DFT results

rVV10 predicts that TaNbPt2S6Se2 in Cm (-3% biaxial strain in the (001) plane) has a longest Nb bond length in the first coordination shell of 3.060 angstrom and a lattice strain perpendicular to the (001) planes of 1.949 %.
DD-r2SCANH gives oxygen (O) in Cmme a computed E_gap of 2.63 eV.
PET-OMAD-S (machine-learned potential) predicts that bismuth sulfide (Bi2S3) in R-3c has a mean atomic volume of 27.0 A^3/atom. Experimentally, Bi2S3 (Pnma) has a volume of 25.35 Å³/atom (diffraction).
BLYP predicts that YTlGeI6 in P312 has a mean atomic volume of 49.3 A^3/atom.